DFT results

| Crystal | Space group | Case | Functional | Remark | Result | measured |
|---|---|---|---|---|---|---|
| InGa7Se7S | #156 | - | r²SCAN+D3(BJ) | - | atomic volume 24.7 Å³ per atom | - |
| ScGe2SbTe5 | #156 | - | DFT-LDA | - | atomic volume 27.8 Å³ per atom | - |
| MgPdZn2 | Fm-3m | - | DFT (PBEsol) | - | crystal density 7.374 g cm⁻³; average distance from each atom to its closest neighbor 2.674 Å; a 6.176 Å; average distance from the Pd site to its 8 nearest neighbors 2.674 Å | - |
| CrWN2 | #25 | +4.5% [010]/[001] shear strain | DFT (PBE) | doubtful | average distance from each atom to its closest neighbor 2.100 Å; distance from nitrogen to the closest atom in its first coordination shell 2.076 Å; maximum first-shell bond length around nitrogen 2.164 Å | - |
| TiIr2Al3 | P-3m1 | on the lattice of TiNi2Al3 | DFT (PBE) | - | average distance from each atom to its closest neighbor 2.601 Å; average distance from the Ir site to its 12 nearest neighbors 2.679 Å | - |
| Hf3SnS3Se5 | #156 | - | PBE+D3(BJ) | - | crystal density 6.701 g cm⁻³; average distance from each atom to its closest neighbor 2.617 Å; a 3.702 Å; unit cell dimension c 23.90 Å; average distance from the Sn site to its 6 nearest neighbors 2.690 Å | - |
| CuInSe2 | Amm2 | - | MACE-MPA-0 (machine-learned potential) | - | atomic volume 25.4 Å³ per atom | CuInSe2 (I-42d): volume 24.29 Å³/atom (diffraction) |
| CoCu | #8 | - | MEAM (force field) | - | shear modulus (VRH average) 67.38 GPa; aggregate Young's modulus Y (VRH) 179.0 GPa; Hill-averaged Poisson ratio 0.328; longitudinal sound velocity v_l (polycrystalline) 5.483 km/s; transverse elastic wave velocity in the polycrystal 2.771 km/s; θ_D from the mean sound velocity 408.7 K | - |
| Fe2Co4InAl | R-3m | - | r²SCAN+rVV10 | doubtful | electronic DOS in a window of about ±0.2 eV centered on the Fermi energy 0.379 states/eV per atom; spin polarisation near the Fermi level -7.79 % | - |
| ordered Cd0.5Zn0.5Se | #160 | - | DFT-LDA | - | atomic volume 24.6 Å³ per atom | - |
| Ti3VSi4 | #6 | - | DFT (PBEsol) | - | a 4.917 Å; b 3.614 Å; unit cell dimension c 6.340 Å; crystal density 4.524 g cm⁻³; average distance from each atom to its closest neighbor 2.449 Å; conventional unit-cell parameter β 90.68 degrees | - |
| Ga5Al3P4As4 | #160 | - | PBEsol+D3(BJ) | doubtful: it includes the strain energy of another functional's geometry | enthalpy of formation -0.36 eV atom⁻¹ | - |
| Mo3P (trimolybdenum phosphide) | #121 | (001) plane strained biaxially by +0.5% | DFT (PBE) | - | ε_zz (z normal to the (001) plane) -0.436 % | - |
| R8 germanium | - | - | DFT (PBE) | - | a 10.01 Å; unit cell dimension c 5.968 Å; crystal density 5.590 g cm⁻³; average distance from each atom to its closest neighbor 2.510 Å | Ge (Fd-3m): density 5.3 g/cm³ (grey-white form) |
| CdBr2 (cadmium dibromide) | - | two-dimensional crystal | TPSS | - | conduction band minimum below the vacuum level 4.02 eV | - |
| Co2AgSn | #225 | - | RPBE | not the ground state | atomic volume 15.3 Å³ per atom | - |